Computed values

Crystal  Space group  Case  Functional  Result  measured
tetragonal Al2AsSb  P-4m2  (100) surface plane, 19.1 Å film  PBE  surface energy σ 0.59 J m⁻²  -
magnesium oxide  -  -  HSE06  calculated Eg (direct) 6.480 eV  band gap = 7.8 eV
cubic Fe7Ru  Im-3m  neutral iron-site vacancy (VFe) (next to 8 Fe), 32-atom cell, Ru-rich  PBEsol  E_form 2.53 eV  -
orthorhombic MgCoF4  Cmmm  (010) surface plane, 9.9 Å film  PBEsol  surface energy σ 0.62 J m⁻²  -
orthorhombic CoNiCuAl3  Amm2  (010) surface plane, 8.2 Å film  r²SCAN  DOS within ~0.2 eV of EF 0.450 states/eV per atom  -
triclinic Se5S4  P1  -  rev-vdW-DF2  electron effective mass m* 0.22 m_e  -
YAlO3  R32  neutral Al vacancy, 40-atom cell  PBE  total magnetization of the cell 3 μ_B; largest single-site spin moment (m_max) 0.336 μ_B  -
rhombohedral Cu4Al  R-3m  (10-11) surface plane, 9.0 Å film  EAM (force field)  surface energy σ 1.35 J m⁻²  -